Calculated properties

FeCN2 in R-3m | PBEsol+SOC | total magnetic moment per atom: 0.00 μB/atom
Cs4SeTe in P4/mmm | r2SCAN | E_f: -1.26 eV/atom
SrAg2Te2 in P-3m1 | LDA (VWN) | electron band mass: 0.08 mₑ
wurtzite ZnTe, +1.2% equibiaxial strain in (0001) | LDA | average volume per atom: 27.2 Å³/atom; vs experiment: unstrained ZnTe (P63mc): volume 27.59 Å³/atom (diffraction)
SrLu2S2H4 in I4/mmm | r2SCAN+D3(BJ)-ATM | static dielectric constant ε_0: 15.2
chalcopyrite AgInS2 in I-42d, -3% equibiaxial strain in (001) | r2SCAN | average volume per atom: 24.2 Å³/atom; vs experiment: unstrained AgInS2 (I-42d): volume 24.16 Å³/atom (diffraction)
Cd7S4Te3 in Imm2 | PBEsol | highest Γ-point phonon frequency of the simulation cell: 281.5 cm-1
VS2 in R-3m, biaxially strained by +1.6% in the (0001) plane, cell otherwise fixed | PBEsol+DMFT | largest lasting magnetic moment of any d shell in the paramagnetic regime: 0.423 μB | largest equal-time local magnetic moment of any d shell: 1.829 μB | quasiparticle mass enhancement factor m*/m_b: 1.429
W4Mo in Fmmm, +2.4% strain applied along the [010] axis | HSE06 | theoretical E_gap: 0.00 eV
Ta4Nb4MnFe in Cmmm, +0.8% strain applied along the [010] axis | r2SCAN+SOC | average DOS within approximately ±0.2 eV of the Fermi level: 0.685 states/eV per atom | tension-positive uniaxial stress: 1.889 GPa
HfV3B8 in P6/mmm | r2SCAN+D3(BJ) | E_f: -0.85 eV/atom
Ga3Al3TeSe2S3 in P31m, -2% equibiaxial strain in (0001) | r2SCAN+D3(BJ) | softest optical mode frequency at q = 0 (negative if unstable): 65.88 cm-1
Cu2CdSiS2Se2 in Fmm2, external pressure of 0.5 GPa | HSE06 | theoretical min. direct gap: 1.911 eV
Mo2Ru in I4/mmm, using the Ta2Ru cell parameters | revTPSS | average DOS within approximately ±0.2 eV of the Fermi level: 1.318 states/eV per atom | ⟨v_F⟩: 3.878 10⁵ m/s
Cu2InGaSe2S2 in Fmm2, under uniaxial strain of -2.25% in the [010] direction, other dimensions fixed | r2SCAN | mean nearest-neighbour (NN) spacing: 2.334 Å | shortest center-to-vertex distance in the Se coordination polyhedron: 2.397 Å | maximum distance from Se to its first-shell neighbors: 2.570 Å
Rb3BrI2 in P-3m1 | PBEsol+D3(BJ) | harmonic mean of the directional hole effective masses: 1.165 mₑ